Li3Mn2SnAs [P4mm] by HSE06 → magnetic moment per atom 0.0 μ_B/atom
KPF6 [R-3m] by r2SCAN0 → computed Eg (direct) 11.53 eV, crystal density 2.95 g/cc, energy relative to the most stable decomposition products -206 meV per atom [lab value: KPF6 (phase not stated): density 2.55 g/cm³ (298 K)]
RbAgH2 [Immm] by r²SCAN → magnetic moment per atom 0.0 μ_B/atom
Mn4B3C [Amm2] by GGA-PBE → volume 8 Å³ per atom
CsCr2F5 [C2/c] by r2SCAN+U → E_form -2.8 eV/atom
ZnSi2N2Br4 [P2_1] by HSE06 → computed energy gap 4.7 eV
NaYSn [P63/mmc] by r²SCAN → E_form -0.6 eV/atom
Bi2ThO4Se [P4/mmm] by r2SCAN+rVV10 → magnetic moment per atom 0.0 μ_B/atom
Sn3Ge2Br8 [P-3m1] by HSE06 → computed energy gap 0.4 eV
SrAl2S4 [Cccm] by GGA-PBE → magnetic moment per atom 0.0 μ_B/atom
Sc2Pt [Pnma] by GGA-PBE → E_form -1.0 eV/atom
BaCoAl8 [Fm-3m] by GGA-PBE → E_form -0.2 eV/atom
Mg2AlO2(BO3) [P2/m] by r²SCAN → crystal density 3.43 g/cc, energy relative to the most stable decomposition products 9 meV per atom, cohesive energy 6.06 eV/atom
WReB4 [P-6m2] by r²SCAN → E_form -0.4 eV/atom
K2ZrWN4 [I-4] by HSE06 → computed Eg (direct) 3.55 eV
suredaite (PbSnS3) by r2SCAN+rVV10 → reaction energy for loss of solid sulfur 0.60 eV per S atom, mass of sulfur liberated in step 1 relative to initial sample mass 7.6 %
MnAl2O4 spinel [Fd-3m], u: 6.6, double counting: following, kelvin: 600 by PBEsol+DMFT at 600 K with U = 6.6 eV → magnetic-ion PDOS normalized to the total DOS at the poorer DMFT gap edge (0 when the gap is absent or determined by a wide band) 0.0 %
RbIF6 [Fm-3m] by GGA-PBE → crystal density 2.35 g/cc, energy relative to the most stable decomposition products -98 meV per atom, cohesive energy 3.08 eV/atom
GaV2Cl7 [R-3] by r2SCAN+rVV10 → largest site-resolved magnetic moment 2.43 μ_B, μ0M 0.00 T, energy advantage of parallel spin alignment over the best alternative arrangement -72 meV per magnetic atom
KGaF3 [R-3m] by r2SCAN+rVV10 → magnetic moment per atom 0.0 μ_B/atom
beta-Zr2N2S by GGA-PBE → shear modulus 71 GPa, elastic modulus (E) 186 GPa
Gd2Cu2As3O [P4/nmm] by r2SCAN+rVV10 → crystal density 8.07 g/cc, energy relative to the most stable decomposition products 0 meV per atom, cohesive energy 5.03 eV/atom, total DOS at the Fermi energy 0.37 per eV per atom
KMoS2 [P2/c] by r²SCAN → largest site-resolved magnetic moment 1.90 μ_B, μ0M 0.00 T
Ti2OsPd [Pm-3m] by GGA-PBE → magnetic moment per atom 0.0 μ_B/atom
NiTeO3 [Pnma] by r2SCAN+U → largest site-resolved magnetic moment 1.70 μ_B, μ0M 0.00 T, energy advantage of parallel spin alignment over the best alternative arrangement -24 meV per magnetic atom [lab value: ordered moment 1.88 μB (for Ni, along b, 2.5 K, neutron powder diffraction)]
ErNi4P2 [P4_2/mnm] by r²SCAN → crystal density 8.78 g/cc, energy relative to the most stable decomposition products -1 meV per atom, total DOS at the Fermi energy 0.69 per eV per atom
MgAu2Al [Fm-3m] by GGA-PBE → shear modulus 24 GPa, elastic modulus (E) 68 GPa
Si2B11O10S7 [P3] by r2SCAN+rVV10 → E_form -1.7 eV/atom
TbMg6 [R-3m], no spin by GGA-PBE → E_form 0.0 eV/atom
AlB3O6 [C2] by HSE06 → computed Eg (direct) 7.96 eV, crystal density 2.43 g/cc, energy relative to the most stable decomposition products 43 meV per atom
NaBa2O [Cmme] by r²SCAN → magnetic moment per atom 0.0 μ_B/atom
EuMgPd2 [P6_3/mmc] by GGA-PBE → volume 21 Å³ per atom